Calculations on a Cl-for-Te substitution (ClTe) in Pd$_6$SnTe$_2$ in P31m (1 of 12 replaced) with r2SCAN meta-GGA yield a density of states within about 0.4 eV of the Fermi level of 0.414 states/eV per atom.
With r2SCAN meta-GGA, we obtain for a neutral Ga vacancy (next to 2 As and 2 N) in Ga2NAs in Cm (32-atom cell, from the pure elements) a formation energy of 1.30 eV.
Calculations on a neutral P vacancy in CuZnP2O7 in C2 (33-atom cell) with r2SCANh yield a computed widest gap near the Fermi level of 2.361 eV, a computed gap between filled and empty levels of 1.117 eV, a net spin moment of the cell of 6 μB and a largest spin moment on one atom of 1.448 μB.
With r2SCAN meta-GGA, we obtain for Y2O3 in C2/m a volume of 13.5 Å³ per atom. In experiments on Y2O3 (Ia-3), the volume is 14.87 Å³/atom (diffraction).
With HSEsol, we obtain for the (10-11) surface of Sc6BiO12 in R-3 (11.9 Å film) a work function of 7.10 eV.
Calculations on the (11-20) surface of UCu2As2 in P-3m1 (4.0 Å film) with rVV10 yield a net magnetic moment of 0.43 μB per atom.
With DFT (PBEsol), we obtain for a Ni-for-Fe substitution (NiFe) in Sc$_3$FeSi$_3$ in C2/m (1 of 6 replaced) a substitution energy of -0.41 eV.
With DFT (PBEsol), we obtain for the (10-10) surface of Mg2RhAl3 in P63/mmc (4.5 Å film) a computed band gap of 0.00 eV.
Calculations on a Sn-for-Ga substitution (SnGa) in InGa$_2$ in Fd$\bar{3}$m (1 of 16 replaced) with DFT (PBEsol) (remark: doubtful) yield a substitution energy of 0.03 eV.
Calculations on V$_3$Rh$_7$ in C2/m with r2SCAN meta-GGA yield a formation energy of -0.40 eV per atom.
With r2SCAN+D3(BJ), we obtain for ZrTaSn$_2$S$_8$ in P2/m a lattice constant a of 6.220 Å, a lattice constant b of 3.579 Å and a lattice constant c of 11.78 Å.
With optB88-vdW, we obtain for Al$_5$P$_2$AsSb$_2$ in Imm2 (remark: doubtful: it includes the strain energy of another functional's geometry) a formation energy of -0.48 eV per atom.
Calculations on a Ga-for-Al substitution (GaAl) in ordered AlAs$_{0.5}$Sb$_{0.5}$ in I$\bar{4}$2d (x_Ga = 3.12%) with HSE06 hybrid DFT yield a computed widest gap near the Fermi level of 1.840 eV and a computed gap between filled and empty levels of 1.840 eV.
Calculations on CoNi$_2$Ga$_3$ in P4/mmm with SevenNet-0 (machine-learned potential) yield a lowest optical phonon at the zone centre (negative if imaginary) of 91.03 cm⁻¹.
With DD-RSH-CAM+SOC, we obtain for CsRbLi$_2$Se$_2$ in P4mm a computed widest gap near the Fermi level of 4.009 eV and a computed gap between filled and empty levels of 4.009 eV.
With DFT (PBEsol), we obtain for the (010) surface of W2Si in Fddd (8.4 Å film) a work function of 4.42 eV.
Calculations on a Zr-for-Ti substitution (ZrTi) (next to 4 Pt, 4 Ti and 4 Zn) in Ti$_3$Pt$_2$Zn in Pmma (1 of 12 replaced) with DFT (PBEsol) (remark: doubtful) yield a net spin moment of the cell of 0.000 μB, a largest spin moment on one atom of 0.000 μB and a spin polarisation near the Fermi level of -2.11 %.
Calculations on the (10$\bar{1}$0) facet of LuPdAl in P$\bar{6}$2m (slab thickness = 6.2 Å) with r2SCAN+rVV10 (remark: doubtful) yield a density of states within about 0.2 eV of the Fermi level of 0.912 states/eV per atom.
With r2SCAN meta-GGA, we obtain for the (11$\bar{2}$0) facet of Hf$_3$Co$_2$NiSi$_3$ in P3m1 (slab thickness = 7.9 Å) a surface energy of 1.93 J/m².
Calculations on the (100) facet of BaRu$_2$BP in I4mm (slab thickness = 4.0 Å) with DFT (PBEsol) yield a work function of 4.36 eV.
With HSE06 hybrid DFT, we obtain for the (11$\bar{2}$0) facet of Hf$_4$C$_2$AsTe in P$\bar{6}$m2 (slab thickness = 8.6 Å) a density of states within about 0.2 eV of the Fermi level of 0.360 states/eV per atom.
With DFT (PBEsol), we obtain for a neutral Co-on-Ni antisite in CoCuNiS4 in Imma (supercell of 28 atoms) a density of states within about 0.4 eV of the Fermi level of 0.462 states/eV per atom.
With HSE06 hybrid DFT, we obtain for a Mo-for-vanadium substitution (Mo$_{V}$) in Ti$_2$VCN$_2$ in I4/mmm (1 of 5 replaced) a substitution energy of 1.45 eV.
With HISS, we obtain for the (110) surface of MoIr2Al in P4/mmm (8.0 Å film) a density of states within about 0.2 eV of the Fermi level of 0.437 states/eV per atom.
Calculations on the (100) facet of Zr$_4$NiGa in I422 (slab thickness = 10.0 Å) with DFT (PBEsol) yield a density of states within about 0.2 eV of the Fermi level of 1.241 states/eV per atom.
With r2SCAN meta-GGA, we obtain for the (10$\bar{1}$0) facet of Ca$_3$PdIn$_3$Sn$_2$ in P$\bar{6}$2m (slab thickness = 13.1 Å) a surface energy of 0.78 J/m².
Calculations on a Cr-for-Ge substitution (CrGe) in CaGeO$_3$ perovskite in Pnma (1 of 8 replaced) with DFT (PBEsol) yield a net spin moment of the cell of 2 μB and a largest spin moment on one atom of 1.681 μB.
Calculations on a P-for-O substitution (PO) in a sheet of OsTlOCl$_4$ (1 of 4 replaced) with DFT-LDA yield a work function of 6.52 eV.
With SevenNet-0 (machine-learned potential), we obtain for In$_2$BiSe$_3$S in C2/m a volume of 29.4 Å³ per atom.
Calculations on a Cu-for-Ni substitution (CuNi) (next to 3 Fe and 9 Ni) in FeCo$_3$Ni$_8$ in P$\bar{3}$1m (1 of 24 replaced) with DFT (PBEsol) yield a substitution energy of 0.22 eV.
With HSE06 hybrid DFT, we obtain for the (010) facet of La$_3$AuAg$_3$ in Imm2 (slab thickness = 9.4 Å) a work function of 3.21 eV.
Calculations on ordered HfAs$_{0.5}$P$_{0.5}$ in R$\bar{3}$m with DFT (PBEsol) yield an elastic constant C13 of 110.8 GPa, an elastic constant C33 of 210.5 GPa, an elastic constant C44 of 119.5 GPa, a Poisson's ratio (Hill average) of 0.273, a longitudinal speed of sound in a polycrystal of 4.815 km/s and a transverse speed of sound in a polycrystal of 2.692 km/s.